We ran PBEsol on CaF2-type NiSi2 and found that its density of states within about 0.2 eV of the Fermi energy is 0.297 states/eV per atom, its mean Fermi speed is 6.591 10⁵ m/s, its intraband plasma frequency ωp (isotropic average) is 5.541 eV and its ρ0λ averaged over transport directions is 12.83 10⁻¹⁶ Ω m². As measured, it has a plasma energy of 4.6 eV (Drude fit to optical constants).
When L12 ScAl3 [Pm-3m] (+2.4% biaxial strain parallel to (111)) is calculated with PET-OMat-S (machine-learned potential), the cell volume per atom is 18 Å³ per atom.
We ran PBE on PdCu2Sn [P-6m2] and found that its computed band gap is 0.0 eV.
When BeZnS2 [P-4m2] (+0.5% strain applied along the [100] axis) is calculated with r²SCAN0, the computed minimum direct band gap is 5.109 eV.
We ran r²SCAN on NbTaN2 [P-3m1] and found that its ΔEf is -1.1 eV/atom.
When Li2BrCl [P4/mmm] is calculated with PBE0@PBE, the computed band gap is 7.7 eV.
When scheelite-type NaO4I is calculated with MACE-MPA-0 (machine-learned potential), the ΔEf is -0.8 eV/atom. Measurements on it find a formation enthalpy of -429.3 kJ/mol (298.15 K).
We ran HSE06 on FeAs2 [Pnnm] and found that its computed minimum direct band gap is 1.624 eV.